Calculations on Cd5S2Se3 (R3m) with BLYP+D3 yield an enthalpy of formation of -0.80 eV per atom.

Calculations on orthorhombic TiCu (Pmma) with PBEsol yield an enthalpy of formation of -0.09 eV per atom. As measured, TiCu (P4/nmm) has a formation enthalpy of -22.25 kJ/mol (calorimetry).

Calculations on orthorhombic Cu2SiSe3 (Imm2) with HSE06 (remark: doubtful: it includes the strain energy of another functional's geometry) yield an enthalpy of formation of -0.41 eV per atom.

With LDA, we obtain for Ag2Ni3In (R-3m) an enthalpy of formation of 0.09 eV per atom.

With vdW-DF3-opt1, we obtain for monoclinic Hf2S3Se (Pm) an enthalpy of formation of -1.66 eV per atom.

With HSE06, we obtain for rhombohedral Rb3Sc2AlSb3H3 (R3) an enthalpy of formation of -0.51 eV per atom.

With r2SCAN, we obtain for cubic Sr2ZnSeO6 (Fm-3m) an enthalpy of formation of -2.00 eV per atom.

With PET-OMat-S (machine-learned potential), we obtain for tetragonal Y4RuCu3 (P4/mmm) an enthalpy of formation of -0.29 eV per atom.

With PET-MAD-S 1.6 (machine-learned potential), we obtain for AgCu2SiS4 (I-42m) an enthalpy of formation of -0.50 eV per atom.

With MACE-MPA-0 (machine-learned potential), we obtain for cubic Pt4AlGa3Ge4 (P-43m) an enthalpy of formation of -0.53 eV per atom.

With PBEsol, we obtain for SnGe3S8 (P-4) an enthalpy of formation of -0.34 eV per atom.

Calculations on tetragonal Ba2SrAg (P4/mmm) with r2SCAN yield an enthalpy of formation of -0.13 eV per atom.